Simulation summary

| Compound | Symmetry | System | experiment | Theory | Remark | Volume [Å³/atom] |
|---|---|---|---|---|---|---|
| PbHfCSn | R3m, No. 160 | - | - | r²SCAN+rVV10 | - | 23.1 |
| Er3Y7FeIn3 | P63/mmc, No. 194 | - | - | PBE | - | 28.1 |
| MnFeNi6 | P4/mmm, No. 123 | -1.5% biaxial strain in the (110) plane | - | PBEsol | - | 10.5 |
| HfTaSi4 | Amm2, No. 38 | - | - | PBEsol | - | 15.3 |
| Mg5Cd3S8 | Cmm2 | - | - | PBEsol | - | 23.3 |
| ordered Ga0.5Al0.5As | C222, No. 21 | -1.5% biaxial strain in the (010) plane | - | GFN1-xTB (tight binding) | - | 22.5 |
| delafossite CuInO2 | R-3m, No. 166 | - | volume 13.60 Å³/atom (diffraction) | PBE | - | 14.5 |
| GaN | - | - | volume 11.52 Å³/atom (diffraction) | PBE | - | 11.8 |
| rock-salt ScSe | Fm-3m | +2.4% uniaxial strain along [111] | unstrained ScSe (Fm-3m): volume 20.09 Å³/atom (diffraction) | MACE-MPA-0 (machine-learned potential) | - | 20.5 |
| Ge2Si | Pmn21 | -1.5% uniaxial strain along [001] | - | GFN1-xTB (tight binding) | - | 23.4 |
| CaHfAu10 | P6/mmm, No. 191 | - | - | PBEsol | - | 19.5 |
| Ge2Sn3SiN8 | Pm, No. 6 | +1.5% biaxial strain in the (100) plane | - | r2SCAN | - | 14.3 |
| Ru2B3 | P63/mmc, No. 194 | +0.5% biaxial strain in the (0001) plane | unstrained Ru2B3 (P63/mmc): volume 9.36 Å³/atom (diffraction) | r2SCAN | - | 9.4 |
| tetragonal BaTiO3 | - | +1% uniaxial strain along [100] | unstrained BaTiO3 (P4mm): volume 12.85 Å³/atom (diffraction) | r2SCAN | - | 13.0 |
| Sr2MgMoO6 | I4/m | -1.2% uniaxial strain along [100] | unstrained Sr2MgMoO6 (P-1): volume 12.27 Å³/atom (diffraction) | r²SCAN+D3(BJ) | - | 12.1 |
| In2CuCl3 | P-3m1, No. 164 | - | - | PET-OMat-S (machine-learned potential) | doubtful: it relaxed to a cell whose proportions differ from the given one's by over 8% | 25.5 |
| LaAgO2 | R-3m | - | - | r2SCAN | - | 19.4 |
| BaCd2CSe | P3m1, No. 156 | +1% biaxial strain in the (0001) plane | - | PET-MAD-S 1.6+D3(BJ) (machine-learned potential) | - | 23.6 |
| TaW | Cmme | -1% biaxial strain in the (100) plane | - | PET-OMAD-S (machine-learned potential) | - | 16.5 |
| BN | P-6m2, No. 187 | - | BN (F-43m): volume 5.91 Å³/atom (diffraction) | LDA | - | 8.5 |
| CoPd | P3m1, No. 156 | -2.4% uniaxial strain along [0001] | - | PBE | - | 13.2 |
| TaWCo6 | P4/mmm, No. 123 | - | - | PET-OMat-S (machine-learned potential) | - | 11.8 |
| In2PAs | P-4m2 | - | - | LDA | - | 26.5 |
| Zr2HgN2 | P4mm | - | - | PBEsol | - | 18.5 |